Formula & Case & Theory & Remark & top zone-centre optical mode [1/cm] & observed \\
\hline
WZ indium arsenide & +1.5% shear strain between [1-100] and [11-20] & PET-MAD-S 1.6 (machine-learned potential) & without LO-TO splitting & 210 & InAs (P63mc): highest zone-centre phonon 217.2 cm⁻¹ (nanostructure, 78 K, Raman scattering) \\
indium phosphide & +1.5% biaxial strain in the (001) plane & RPBE & without LO-TO splitting & 269 & unstrained InP (zinc blende (B3), F-43m): highest zone-centre phonon 306.9 cm⁻¹ (confocal micro-Raman) \\